Computed values

- GdFeO3 (space group Pnma): DFT (r2SCAN) (remark: without LO-TO splitting) highest-frequency Γ mode without LO–TO splitting 626 cm^-1 [experiment: highest zone-centre phonon 640.5 cm⁻¹ (powder, 80 K, Raman)]
- CuInTe2 (space group I-42d): r2SCAN+rVV10 lattice parameter along the a axis 6.199 Å, lattice parameter c 12.415 Å [experiment: a = 6.195, c = 12.418 Å (chalcopyrite)]
- K2Mn(SO4)2·2H2O (space group P-1): vdW-DF2 (remark: in its own antiferromagnetic order) magnetization M 0.00 μB per atom
- wurtzite ZnO (space group P63mc): r2SCAN, harmonic (remark: without LO-TO splitting) highest-frequency Γ mode without LO–TO splitting 543 cm^-1 [experiment: highest zone-centre phonon 552 cm⁻¹ (the silent B1 mode, at 10 K, by inelastic neutron scattering, on a single crystal)]
- α-Ta2C (space group P-3m1): vdW-DF2 volume 14.6 Å³ per atom [experiment: volume 13.77 Å³/atom (293 K, diffraction)]
- kagome Bi5Ti3Cs: revPBE+D3 compression modulus 36 GPa
- β-manganese(II) sulfide: r2SCAN+D4 formation energy from the elements -1.15 eV atom⁻¹ [experiment: formation enthalpy -1.03 eV/atom (β, sphalerite, 298 K)]
- Sr2Nb2O7 (space group Cmc21): DFT (PBEsol) calculated smallest direct gap 2.84 eV [experiment: band gap 3.9 eV (layered perovskite)]
- LaRu4P12 (space group Im-3): BEEF-vdW formation energy from the elements -0.65 eV atom⁻¹
- Bi2O2Se (space group I4/mmm), on the r2SCAN structure: GLLB-SC calculated smallest direct gap 2.45 eV
- orthorhombic samarium orthoaluminate: B3LYP electronic contribution to the dielectric constant 3.87
- Cu4KAsS4 (space group P21, #4): r2SCAN+rVV10 lattice parameter along the a axis 6.449 Å, unit-cell parameter b 6.333 Å, lattice parameter c 9.495 Å, crystallographic angle β 102.55 degrees
- antifluorite Na2Se (space group Fm-3m): vdW-DF-cx calculated band gap 2.05 eV
- gallium antimonide-I: PBE+D3 formation energy from the elements -0.11 eV atom⁻¹ [experiment: formation enthalpy -41.9 kJ/mol, or -0.217 eV per atom]
- L21 VRu2Si: BEEF-vdW calculated band gap 0.00 eV
- NaClO3 (space group P213): DFT (PBEsol) lattice parameter along the a axis 6.580 Å [experiment: a = 6.577 Å]